DFT results

BaAl₂HfO₆ in P4/mmm, tetragonal
functional: DFT (PBEsol)
lattice constant a: 3.736 Å
lattice constant c: 7.440 Å
density: 7.447 g/cm³
mean distance to the nearest neighbour: 1.992 Å

MoNbS2Se2 in P3m1
functional: r²SCAN+D3(BJ)-ATM
remark: doubtful: it includes the strain energy of another functional's geometry
formation energy: -0.99 eV/atom

Ge3Si5 in Cm, +1.5% biaxial strain in the (100) plane
functional: r2SCAN meta-GGA
computed band gap: 0.34 eV

Ga₂Al₄As₃Sb₃ in Cm, monoclinic, -0.75% biaxial strain in the (100) plane
functional: PET-OMAD-S (machine-learned potential)
volume: 25.5 Å³/atom

4H-SiC in P63mc, -1.2% biaxial strain in the (0001) plane
functional: DFT (PBEsol)
strain normal to the (0001) plane: 0.246 %

HfSSe in P-3m1, trigonal, P-3m1 order with 38% unlike pairs
functional: optB88-vdW
energy relative to the P3m1 order with 25% unlike pairs: -3.132 meV/atom

HfZrTi2Se8 in Pmm2, -1% biaxial strain in the (001) plane
functional: CHGNet 0.3.0 (machine-learned potential)
volume: 24.4 Å³/atom

YSi2TaO8 in I-4m2
functional: DFT (PBEsol)
remark: doubtful: it includes the strain energy of another functional's geometry
formation energy: -3.00 eV/atom

SrCa2Cu3O6 in Cmmm
functional: MACE-MPA-0 (machine-learned potential)
shear modulus (Hill average): 66.18 GPa
Young's modulus (Hill average): 168.2 GPa

WMoS4 in P-6m2, +4.5% biaxial strain in the (0001) plane, other dimensions held
functional: PBE+D3(BJ)
mean distance to the nearest neighbour: 2.438 Å
shortest distance from Mo to its first shell of neighbours: 2.435 Å
longest distance from Mo to its first shell of neighbours: 2.435 Å

Sc₅InN₆ in C2/m, monoclinic
functional: WC
computed band gap: 0.45 eV

WTiS₃Se, nanosheet
functional: r2SCAN meta-GGA
density of states within about 0.2 eV of the Fermi level: 0.478 states/eV per atom

MgSc₄P₄O in P-43m, cubic
functional: MACE-MPA-0 (machine-learned potential)
lowest optical phonon at the zone centre (negative if imaginary): -36.67 cm⁻¹

CdZnSSe in P3m1, trigonal, -1% biaxial strain in the (0001) plane
functional: DFT (PBEsol)
computed smallest direct gap: 0.954 eV
observed: Cd0.5Zn0.5S0.5Se0.5 (wurtzite, P63mc): band gap 2.43 eV (film, 300 K, optical transmission)

TaRuCo₂ in P4/mmm, tetragonal, +3.6% shear strain between [110] and [001]
functional: DFT-LDA
density of states within about 0.2 eV of the Fermi level: 1.008 states/eV per atom
mean Fermi velocity: 3.348 10⁵ m/s
energy relative to the unstrained cell: 9.837 meV/atom
shear stress: 7.171 GPa

PdPtCo₂O₄ in P2/m, monoclinic
functional: DFT (PBE)
remark: doubtful
density of states within about 0.2 eV of the Fermi level: 0.192 states/eV per atom

AuCuNiSn in Pmn2₁, orthorhombic
functional: DFT-LDA
volume: 14.5 Å³/atom

Al₂PAs in R3m, rhombohedral
functional: DFT (PBE)
elastic constant C13: 35.85 GPa
elastic constant C33: 150.6 GPa
elastic constant C44: 39.25 GPa

CaZnZr2O6 in P4/mmm
functional: rigid-ion Morse (force field)
volume: 14.0 Å³/atom

BiSbSe₂Te, nanosheet
functional: DFT (PBE)
ionization energy: 5.65 eV

LuTaPtZn in P4mm, tetragonal
functional: PW91
computed band gap: 0.00 eV

bridgmanite (MgSiO3) in Pnma
functional: rigid-ion Morse (force field)
energy relative to the Pbcn structure: 162.5 meV/atom

Gd₅Fe₄Ni₂In₁₁ in Cmmm, orthorhombic
functional: PBE+U
lattice constant a: 14.66 Å
lattice constant b: 14.67 Å
lattice constant c: 4.396 Å

GeBi₂Te₄, nanosheet
functional: HSE06@PBE
computed band gap: 1.38 eV

SnSi₃O₈ in Fmm2, orthorhombic
functional: rigid-ion Morse (force field)
volume: 20.4 Å³/atom

Li₂Ag in P6/mmm, hexagonal
functional: r2SCAN meta-GGA
remark: without LO-TO splitting
highest zone-center phonon frequency: 397 cm-1

TeCrO₆ in Pm, monoclinic
functional: r²SCAN+rVV10
remark: doubtful
hole mass (harmonic mean over directions): 5.339 m_e

β-H₂NiO₂, started as P-3m1
functional: r²SCAN+rVV10
shear modulus (Hill average): 47.66 GPa
Young's modulus (Hill average): 118.8 GPa
elastic constant C11: 195.8 GPa
elastic constant C12: 80.66 GPa
elastic constant C13: 34.62 GPa
elastic constant C33: 86.70 GPa

SnGe in F-43m
functional: PET-OMat-S (machine-learned potential)
energy relative to the P3m1 structure: -46.05 meV/atom

HfNbO₄ in Pc, monoclinic
functional: SevenNet-l3i5 (machine-learned potential)
shear modulus (Hill average): 64.73 GPa
Young's modulus (Hill average): 173.6 GPa
Poisson's ratio (Hill average): 0.341
longitudinal speed of sound in a polycrystal: 5.787 km/s
transverse speed of sound in a polycrystal: 2.841 km/s
elastic Debye temperature: 419.9 K

Fe₄Ni in I4/mmm, tetragonal
functional: PET-OMat-S (machine-learned potential)
volume: 11.5 Å³/atom

ZrTe₂ in P-3m1, trigonal, +2.25% biaxial strain in the (0001) plane
functional: PBE+D3(BJ)
lowest optical phonon at the zone centre (negative if imaginary): 101.1 cm⁻¹